1. YSc4In2N7 [C2/m]: DFT-r2SCAN lattice constant a 10.68 Å, lattice constant b 3.266 Å, lattice constant c 9.852 Å
2. Sr<sub>2</sub>LaNbN<sub>4</sub> [Pmn2<sub>1</sub>], neutral v<sub>N</sub> (site 2 of 3), 32-atom cell: DD-r²SCANH calculated widest gap near the Fermi level 0.890 eV, calculated gap between filled and empty levels 0.868 eV, net spin moment of the cell 1 μB, largest spin moment on one atom 0.078 μB
3. Mg<sub>2</sub>LaPt<sub>2</sub> [P2/m], In<sub>Mg</sub>, 1 in 12: DFT-PBEsol density of states within about 0.4 eV of the Fermi level 0.544 states/eV per atom
4. Ga<sub>5</sub>PSb<sub>4</sub> [I-4], Sn<sub>Ga</sub> (next to 4 Sb), 1 in 20: optB86b-vdW (remark: doubtful: it includes the strain energy of another functional's geometry) substitution energy 0.62 eV
5. V<sub>2</sub>O<sub>5</sub> [P-1], Y<sub>V</sub> (5-fold site), 1 in 8: TPSSh (remark: doubtful: a hybrid seldom loses a moment, so this one has probably kept a false state from its start) calculated widest gap near the Fermi level 1.180 eV, calculated gap between filled and empty levels 1.180 eV, net spin moment of the cell 0.000 μB, largest spin moment on one atom 0.057 μB; vs experiment: undoped V2O5 (orthorhombic alpha-V2O5, Pmmn): optical gap 2.47 eV (powder, UV-Vis absorption)
6. VMnIr2 [P4/mmm], Ru substituting for Ir, 1 in 16: DFT-PBEsol (remark: doubtful) density of states within about 0.4 eV of the Fermi level 0.862 states/eV per atom, spin polarisation near the Fermi level -24.93 %, net spin moment of the cell 12.87 μB, largest spin moment on one atom 2.138 μB
7. Sr2CoTcO6 [I4/m], (100) surface, 5.5 Å film: DFT-r2SCAN (remark: not the ground state) electron affinity 3.68 eV
8. scheelite-type ScVO<sub>4</sub>, (001) surface plane, 7.9 Å film: PBEsol+U calculated band gap 2.61 eV; vs experiment: bulk ScVO4 (I41/amd): optical gap 3.49 eV (77 K, lowest band of the luminescence excitation spectrum)